[PBEsol] B2 AlPd (remark: without LO-TO splitting): highest zone-center phonon frequency = 238 cm⁻¹
[PBEsol] Pt10WCr in #139: formation energy = -0.1 eV per atom
[r²SCAN] lanthanum nitride in #194: volume = 22 Å³ per atom [expt.: LaN (Fm-3m): volume = 18.50 Å³/atom (diffraction)]
[PET-OMat-S (machine-learned potential)] GaCuRhTi in #216, +1.2% biaxial strain in the (111) plane (remark: without LO-TO splitting): highest zone-center phonon frequency = 226 cm⁻¹
[r2SCAN+D3(BJ)] CuSeO3 in P-1, at 4 GPa (remark: not the ground state): lattice constant a = 3.597 Å, lattice constant b = 5.382 Å, lattice constant c = 6.706 Å, density = 5.165 g/cm³, mean distance to the nearest neighbour = 1.754 Å, shortest distance from O to its first shell of neighbours = 1.674 Å
[PBEsol] Co5NbTi4 in #123: density of states within about 0.2 eV of the Fermi level = 0.969 states/eV per atom, spin polarisation near the Fermi level = 14.97 %, largest spin moment on one atom = 0.815 μB
[HSE06] Pd3Fe in #139: density of states within about 0.2 eV of the Fermi level = 0.335 states/eV per atom, spin polarisation near the Fermi level = -27.57 %, largest spin moment on one atom = 3.779 μB [expt.: Pd3Fe (ordered, Pm-3m): ordered moment = 3.1 μB (for Fe)]
[r²SCAN] Sc2Hg2Au2TeS5 in #1 (remark: without LO-TO splitting): highest zone-center phonon frequency = 362 cm⁻¹